{"compound": "ZnF2·H2O", "space_group": "Cmcm", "method": "r²SCAN", "bulk modulus B [GPa]": 75}
{"compound": "Be3Ni", "space_group": "#221", "method": "r²SCAN", "bulk modulus B [GPa]": 159}
{"compound": "ordered MgSn0.5Si0.5P2", "space_group": "#7", "method": "r²SCAN+rVV10", "bulk modulus B [GPa]": 71}
{"compound": "VMgO2", "space_group": "#10", "method": "r²SCAN", "bulk modulus B [GPa]": 177}
{"compound": "Ti6Cu2O13", "space_group": "#12", "method": "r²SCAN", "bulk modulus B [GPa]": 175}
{"compound": "MgAc2SiN4", "space_group": "#152", "method": "r²SCAN+rVV10", "bulk modulus B [GPa]": 136}
{"compound": "BeZn7TeSe7", "space_group": "#156", "method": "r²SCAN", "bulk modulus B [GPa]": 63}
{"compound": "SnHg7P4Br6", "space_group": "#198", "method": "r²SCAN+rVV10", "bulk modulus B [GPa]": 45}
{"compound": "La2SiO8S", "space_group": "#82", "method": "r²SCAN+rVV10", "bulk modulus B [GPa]": 149}
{"compound": "C15 Co2Nb", "space_group": "#227", "method": "r²SCAN", "bulk modulus B [GPa]": 211}
{"compound": "Hf4TeO10", "space_group": "#2", "method": "r²SCAN", "bulk modulus B [GPa]": 143}
{"compound": "MnAs2O4", "space_group": "P42/mbc", "method": "r²SCAN+U", "bulk modulus B [GPa]": 56}
{"compound": "GaCl2F", "space_group": "Immm", "method": "r²SCAN+rVV10", "bulk modulus B [GPa]": 35}
{"compound": "CoFe3", "space_group": "#123", "method": "r²SCAN", "bulk modulus B [GPa]": 199}
{"compound": "RuPtSbTe3", "space_group": "#4", "method": "r²SCAN+rVV10", "bulk modulus B [GPa]": 114}
{"compound": "Cs8Sn7TeI8O48", "space_group": "C2", "method": "r²SCAN", "bulk modulus B [GPa]": 49}
{"compound": "Rb2GdScO4", "space_group": "P-31m", "method": "r²SCAN+rVV10", "bulk modulus B [GPa]": 97}
{"compound": "BaTiO3", "space_group": "P63/mmc", "method": "r²SCAN", "bulk modulus B [GPa]": 133, "measured": "BaTiO3 (P4mm): bulk modulus 162 GPa"}
{"compound": "α-VO(SO4)", "space_group": "P4/n", "method": "r²SCAN+U+rVV10", "bulk modulus B [GPa]": 69}
{"compound": "Ti3N2", "space_group": "#12", "method": "r²SCAN", "bulk modulus B [GPa]": 211}
{"compound": "In2ScO2", "space_group": "#166", "method": "r²SCAN", "bulk modulus B [GPa]": 67}
{"compound": "WTl2O6", "space_group": "#14", "method": "r²SCAN", "bulk modulus B [GPa]": 107}
{"compound": "Ti6MgC3O6", "space_group": "#162", "method": "r²SCAN", "bulk modulus B [GPa]": 151}
{"compound": "MgFe2O4", "space_group": "Imma", "method": "r²SCAN", "bulk modulus B [GPa]": 183, "measured": "MgFe2O4 (spinel, Fd-3m): bulk modulus 170.5 GPa (300 K, powder XRD equation of state)"}
{"compound": "GaTiO3", "space_group": "C2/m", "method": "r²SCAN", "bulk modulus B [GPa]": 170}
{"compound": "Si5O4Se6", "space_group": "#82", "method": "r²SCAN", "bulk modulus B [GPa]": 11}
{"compound": "Ba2Sc2O5", "space_group": "Pbcm", "method": "r²SCAN", "bulk modulus B [GPa]": 108}
{"compound": "ordered AlSb0.2As0.8", "space_group": "#82", "method": "r²SCAN+rVV10", "bulk modulus B [GPa]": 73}
{"compound": "ordered Ba1.75Ca0.25CuIrO6", "space_group": "#3", "method": "r²SCAN+U", "bulk modulus B [GPa]": 117}
{"compound": "HfLuCaN3", "space_group": "#151", "method": "r²SCAN", "bulk modulus B [GPa]": 178}
{"compound": "MgMoB4", "space_group": "Immm", "method": "r²SCAN", "bulk modulus B [GPa]": 237}
{"compound": "VTi3Ba2As4O2", "space_group": "#65", "method": "r²SCAN", "bulk modulus B [GPa]": 82}